monoclinic MgTaO₂ (space group C2/m) by r2SCAN+rVV10 (remark: doubtful: it includes the strain energy of another functional's geometry) -> enthalpy of formation -2.36 eV atom⁻¹
tetragonal PtAu₄Ag₄ (space group I4/mmm) by vdW-DF3-opt2 (remark: doubtful: it includes the strain energy of another functional's geometry) -> enthalpy of formation -0.04 eV atom⁻¹
orthorhombic CaAu₅Ga₂ (space group Immm) by DFT-HSE06 (remark: doubtful: it includes the strain energy of another functional's geometry) -> enthalpy of formation -0.36 eV atom⁻¹
trigonal PtPdTe₃Se (space group P3m1) by AM05 (remark: doubtful: it includes the strain energy of another functional's geometry) -> enthalpy of formation -0.34 eV atom⁻¹
cubic antiperovskite Ca₃SnO by DFT-HSE06 -> enthalpy of formation -1.68 eV atom⁻¹
Sr8RuRhO12 (space group R-3) by DFT-PBEsol -> enthalpy of formation -2.43 eV atom⁻¹
rhombohedral Mg₂HfSbO₆ (space group R3) by DFT-r2SCAN -> enthalpy of formation -2.73 eV atom⁻¹
tetragonal CuRuAl₂ (space group P4/mmm) by vdW-DF-cx (remark: doubtful: it includes the strain energy of another functional's geometry) -> enthalpy of formation -0.45 eV atom⁻¹
orthorhombic Ru₃Ir (space group Pmm2) by DFT (LDA) (remark: doubtful: it includes the strain energy of another functional's geometry) -> enthalpy of formation -0.02 eV atom⁻¹
cubic NaSrTiNbO₆ (space group F-43m) by DFT-r2SCAN -> enthalpy of formation -3.13 eV atom⁻¹
tetragonal SrCoCuGa₂ (space group P4/mmm) by TM -> enthalpy of formation -0.12 eV atom⁻¹
chrysene (C₁₈H₁₂) by DFT (LDA) (remark: doubtful: it includes the strain energy of another functional's geometry) -> enthalpy of formation 0.00 eV atom⁻¹ [lab value: formation enthalpy 145 kJ/mol (298.15 K, combustion calorimetry)]